ZnCl2 (P21/c): calculated and measured properties

Density. Calculations give 3.16 g/cm³ with r²SCAN+rVV10. Measurements give 2.98 g/cm³ (γ, calculated from lattice parameters).

Volume. Calculations give 23.9 Å³/atom with r²SCAN+rVV10. In the lab it is 25.10 Å³/atom (diffraction).